Simulation summary

Calculations on ZrAsSe (011) (space group No. 71) with the study of adsorption in HSE06 (starting from r2SCAN+rVV10's structures) yield a HSE06 ΔE_ads(O) of 0.44 eV, a HSE06 ΔE_ads(S) of 0.20 eV and a HSE06 adsorption energy of O relative to that of S of 0.24 eV.

Calculations on Zn2Sr6O (space group No. 14) with r2SCAN+rVV10 yield a heat of formation of -0.70 eV/atom.

With r²SCAN, we obtain for ZnTiHfN (130) (space group No. 63) a specific surface energy of 2.04 J/m².

Calculations on Ni4Mg3Si4N3 (space group No. 139) with r²SCAN yield a mean atomic volume of 12.4 A^3/atom.

With r2SCAN+rVV10, we obtain for Zn3HgSe4 (space group No. 215) a net magnetization of 0.00 μB/atom.

Calculations on HoHCl2 (space group No. 194) with r2SCAN+rVV10 yield a heat of formation of -2.11 eV/atom.

With r²SCAN, we obtain for MgGeO3 (space group No. 161) a bulk modulus of 206 GPa. As measured, MgGeO3 (R3c) has a bulk modulus of 213 GPa (powder, X-ray diffraction in a diamond-anvil cell to 10 GPa).

Calculations on monoclinic Ga2S3 (space group No. 9) with the study of doping limits (r2SCAN+rVV10, against HSE06's band edges) yield an n-type Fermi-level pinning position below the conduction band edge of 0.29 eV and a p-type doping limit above the VBM of 0.20 eV.